compound, space group, system, experiment, theory, V/N [Å³ per atom]
Cs2TiCl4Br2, "C2/m, #12", -, -, vdW-DF2, 32.6
LiZrRhSn, F-43m, -, -, SG4, 16.4
titanium telluride (TiTe), "Pnma, #62", -, TiTe (P63/mmc): volume 20.34 Å³/atom (diffraction), PBEsol, 20.6
NiSn4 intermetallic, "I4/mmm, #139", -1.2% biaxial strain in the (001) plane, -, HSE06, 23.1